L12 Pd3Sn in Pm-3m by PET-MAD-S 1.6 (machine-learned potential) -> volume per atom 16 Å^3/atom [experiment: volume 15.71 Å³/atom (diffraction)]
NbMoWAl in P4/mmm, 2 + 2 superlattice by DFT-LDA -> density of states within about 0.4 eV of the Fermi energy 0.839 states/eV per atom